Simulation summary

Calculations on triclinic Li<sub>4</sub>MnVAs<sub>3</sub>O<sub>12</sub> (space group P1) with SOGGA yield a ΔE<sub>f</sub> of -1.67 eV/atom.

Calculations on double perovskite CoO<sub>6</sub>ReSr<sub>2</sub> with DFT-r2SCAN (remark: doubtful) yield a total magnetic moment per atom of 0.20 μ_B/atom.

As measured, C5FeO5 (C2/c) at ambient pressure has a volume of 16.01 Å³/atom (diffraction). Calculations on monoclinic C<sub>5</sub>FeO<sub>5</sub> (space group C2/c) (under 4.5 GPa pressure) with rev-vdW-DF2 yield an atomic volume of 12.4 A^3/atom.

Calculations on cubic CaTiS<sub>3</sub> (space group Pm-3m) with DFT-PBEsol yield a ΔE<sub>f</sub> of -1.42 eV/atom.

With DFT-r2SCAN, we obtain for tetragonal Pt<sub>4</sub>Co<sub>4</sub>Ge (space group I4/mmm) an electronic DOS in a window of about ±0.2 eV centered on the Fermi energy of 0.764 states/eV per atom, a spin polarization near the Fermi level of -58.55 %, a VRH shear modulus G of 79.44 GPa, a Young's modulus E in the Hill approximation of 211.0 GPa, an elastic constant C<sub>11</sub> of 276.2 GPa and an elastic constant C<sub>12</sub> of 135.3 GPa.

With DFT-r2SCAN, we obtain for monoclinic Fe<sub>2</sub>Te<sub>3</sub>O<sub>12</sub> (space group P2<sub>1</sub>/c) (remark: not the ground state) an average Te-site bond length (4 nearest neighbors) of 1.820 angstrom.

With rVV10, we obtain for C7H5NO5 (space group P-1) a calculated band-gap energy of 2.30 eV.

Calculations on Ta3SnSi (space group Cmmm) with PET-OMat-S (machine-learned potential) yield an atomic volume of 17.8 A^3/atom.